DFT results

At the DFT (r2SCAN) level, PtBiTe (Pmn2$_1$) (+1.6% [001] uniaxial strain) shows a lowest optical phonon frequency at Γ (imaginary shown as negative) of 54.25 cm⁻¹.

At the DFT (LDA) level, InBN$_2$ (P$\bar{4}$m2) (under 3 GPa pressure) shows a calculated E$_{gap}$ of 0.86 eV.

At the DFT (r2SCAN) level, Sr$_4$ZrPb$_3$O$_{12}$ (P$\bar{1}$) shows a cell volume per atom of 14.5 Å³ per atom.

According to DFT-PBEsol, Cs$_3$RbAu$_2$P$_2$ (Pm) has a cell volume per atom of 32.6 Å³ per atom.

At the DFT (r2SCAN) level, LaCuAl3 (Fmm2) shows a cell volume per atom of 19.6 Å³ per atom.

At the DFT-PBEsol level, AlGa$_3$P$_3$Sb (P3m1) shows a lowest optical phonon frequency at Γ (imaginary shown as negative) of 41.47 cm⁻¹, an average κ$_L$ at 300 K of 19.08 W/m·K, an in-plane (⊥ c) lattice thermal conductivity at 300 K of 23.84 W/m·K and a mean phonon thermal conductivity κ$_{ph}$ at 300 K, excluding phonon-isotope scattering of 19.47 W/m·K.

According to DFT-PBEsol, TiTaNb$_2$ (Pmmm) has an electron-phonon resistivity at 300 K of 33.1 uOhm cm.

At the MACE-MPA-0 (machine-learned potential) level, Ga$_4$AlP$_4$As (Imm2) shows a cell volume per atom of 21.4 Å³ per atom.

According to MVS, MgSc$_2$HfO$_6$ (R3) (remark: doubtful) has a harmonic average of the effective mass of holes over crystal directions of 4.904 m_e.

According to hybrid DFT (HSE06), chromium tetraboride (Immm) (remark: without LO-TO splitting) has an ω$_{max}$(Γ) of 1001 cm⁻¹.

According to hybrid DFT (HSE06), Ba$_2$AuIn$_3$ (Cm) (under 8 GPa pressure) (remark: without LO-TO splitting) has an ω$_{max}$(Γ) of 167 cm⁻¹.

At the M06-SX level, RbKZn$_2$Sb$_2$ (P$\bar{3}$m1) shows a calculated E$_{gap}$ of 1.18 eV.

According to hybrid DFT (HSE06), Zr$_6$In$_2$N (Fm$\bar{3}$m) has a cell volume per atom of 20.2 Å³ per atom.

At the SevenNet-0 (machine-learned potential) level, Na$_2$AcLaSe$_4$ (P2/m) shows an E$_f$ of -1.76 eV atom⁻¹.

At the mBEEF level, GeSi$_5$C$_2$ (Amm2) shows an E$_f$ of 0.31 eV atom⁻¹.

At the DFT (r2SCAN) level, Cu$_2$GaSi (P4/mmm) (lattice parameters set to Ni$_2$GaSi values) shows a near-Fermi-level density of states (DOS, window half-width ≈ 0.2 eV) of 0.365 states/eV per atom, a ħω_p (directional average) of 9.627 eV, a ħω_p,ab of 9.196 eV, an unscreened plasma frequency along c of 10.43 eV, a ρ × λ (directional average) of 5.849 10⁻¹⁶ Ω m² and a product of resistivity and electron mean free path in the ab plane of 6.299 10⁻¹⁶ Ω m².

According to r²SCAN+SOC, Ti$_2$WAl$_3$ (R$\bar{3}$m) has a cell volume per atom of 16.2 Å³ per atom.

According to rMS-RPBEl, Sr₂TiAlO₆ (#225) has a near-Fermi-level density of states (DOS, window half-width ≈ 0.2 eV) of 0.433 states/eV per atom.

According to DFT (r2SCAN), YAg$_2$Zn$_2$ (I4/mmm) has an E$_f$ of -0.25 eV atom⁻¹.

According to DFT-PBEsol, Si$_4$C$_3$Ge (P$\bar{4}$3m) (under 1.5 GPa pressure) has a cell volume per atom of 12.5 Å³ per atom.

According to DFT (LDA), YHfPt$_4$Si$_2$ (P$\bar{6}$m2) has an E$_f$ of -1.09 eV atom⁻¹.

According to hybrid DFT (HSE06), Y$_2$RhPd (Fm$\bar{3}$m) (remark: doubtful: it includes the strain energy of another functional's geometry) has an E$_f$ of -1.02 eV atom⁻¹.

At the PET-MAD-S 1.6 (machine-learned potential) level, Cd3ZnSe3Te (Pm) shows a VRH shear modulus G of 16.58 GPa, a Hill Young's modulus E$_H$ of 44.52 GPa, a VRH Poisson's ratio of 0.343, a longitudinal sound velocity v$_l$ (polycrystalline) of 3.537 km s⁻¹, a polycrystalline shear wave velocity of 1.730 km s⁻¹ and a θ$_D$ from the mean sound velocity of 188.8 K.

According to DFT-PBEsol, Sc$_2$InAlN$_4$ (Cmmm) (remark: doubtful) has an average high-frequency dielectric constant of 10.33 and a mean long-wavelength refractive index of 3.215.

At the DFT (r2SCAN) level, Y$_4$Fe$_4$BC$_3$ (I4mm) shows a cell volume per atom of 15.1 Å³ per atom.

At the DFT (r2SCAN) level, KLu$_2$NbO$_6$ (C2/m) (remark: doubtful) shows a m$_e$* of 3.01 m_e.

At the PET-OMAD-S (machine-learned potential) level, AgCuPS$_4$ (I$\bar{4}$) ((001) in-plane biaxial strain of -4.5%, no out-of-plane cell relaxation) shows a strain energy E$_s$ of 23.09 meV atom⁻¹ and a half-trace of the in-plane stress tensor (compression negative) of -4.265 GPa.

At the r²SCAN+SOC level, 9R-barium ruthenate (-2.4% [11$\bar{2}$0] uniaxial strain) shows a strain energy E$_s$ of 3.894 meV atom⁻¹ and a σ$_{uniaxial}$ (tensile > 0) of -3.745 GPa.

According to DFT (r2SCAN), NiCu4 (I4/m) (-1.2% biaxial strain in the (001) plane) has a near-Fermi-level density of states (DOS, window half-width ≈ 0.2 eV) of 0.405 states/eV per atom, a strain energy E$_s$ of 1.596 meV atom⁻¹ and a half-trace of the in-plane stress tensor (compression negative) of -2.075 GPa.

Experiment gives PtMn (P4/mmm) a band gap of 0 eV (metallic, no gap). According to PBEsol+DMFT, PtMn (Pm$\bar{3}$m) (remark: not the ground state) has a calculated E$_{gap}$ of 0.00 eV.

At the WC level, Ta$_2$TiB$_6$ (P6/mmm) shows a cell volume per atom of 8.9 Å³ per atom.

At the hybrid DFT (HSE06) level, Pb3CdTe3S (Pmmm) (remark: doubtful: the cell and its end members may not have kept one structure) shows a mixing enthalpy with respect to Pmmm Pb$_3$CdS$_4$ and Pmmm Pb$_3$CdTe$_4$ of 20.32 meV atom⁻¹.